Calculations on a neutral In vacancy in In2GaAlO6 (P-6m2) (30-atom cell) with revPBE yield a net spin moment of the cell of 3 μB and a largest spin moment on one atom of 0.367 μB.
With DFT (PBE), we obtain for the (010) facet of TiSi (#65) (film thickness 10.3 Å) a work function of 3.63 eV.
Calculations on MgCd₅S₃Te₃ (#6) with LAK yield a calculated widest gap near the Fermi level of 1.236 eV and a calculated gap between filled and empty levels of 1.236 eV.
With PW91, we obtain for the (111) facet of cubic Mg₂Ge (film thickness 11.0 Å) an ionization energy of 3.31 eV.
Experiment gives bulk HfO2 (monoclinic, P21/c) a smallest direct gap of 5.61 eV (powder, 300 K, diffuse reflectance). With HSEsol, we obtain for the (001) surface of rutile HfO2 (P42/mnm) (6.4 Å film) a calculated smallest direct gap of 5.688 eV.
Experiment gives CuInSe2 (I-42d) an ionisation energy of 5.65 eV (single crystal, (011) face, photoelectron spectroscopy). With DFT (PBE), we obtain for the (110) facet of chalcopyrite CuInSe₂ (#122) (film thickness 4.2 Å) an ionization energy of 5.26 eV.
Calculations on Ge₂Bi₂Te₅ (#8) with DFT (PBEsol) yield a volume of 31.2 Å³ per atom.
With DFT (r2SCAN), we obtain for a neutral Ge vacancy (site 3 of 5) in SiGe5N8 (Pm) (28-atom cell, from the pure elements) a formation energy of 9.27 eV.
Calculations on the (110) facet of KInS₂ (#122) (film thickness 10.1 Å) with HSE06@PBE yield a calculated smallest direct gap of 3.222 eV.
With DFT (LDA), we obtain for a neutral I vacancy in TlI (I4/mmm) (under +1% of biaxial strain in the (001) plane, 32-atom cell, I-rich) (remark: doubtful) a formation energy of 3.10 eV.
Calculations on a sheet of NbS2Cl2 (C2/m) (1 layer) with PBE+D3(BJ) yield an electron affinity of 4.00 eV.
With AM05, we obtain for the (100) facet of In₅Sb₄Bi (#44) (film thickness 4.7 Å) an electron affinity of 3.42 eV.
Calculations on a nanosheet of GaS (#166) (3 monolayers) with PBE+D3(BJ) yield a mean distance to the nearest neighbour of 2.344 Å, a height between the outermost atoms of 19.99 Å and a mean spacing of the layers of 7.684 Å.
With DFT (PBEsol), we obtain for the (010) surface of Ta2CSe (Imm2) (9.7 Å film) a surface energy of 2.30 J/m².
With PET-OMAD-S (machine-learned potential), we obtain for Ga4P3N (Cm) a volume of 17.7 Å³ per atom.
With DFT (PBE), we obtain for neutral antisite Zr on the Ba sublattice in cubic perovskite BaZrO₃ (40-atom supercell) (remark: doubtful) a net spin moment of the cell of 0.221 μB and a largest spin moment on one atom of 0.130 μB.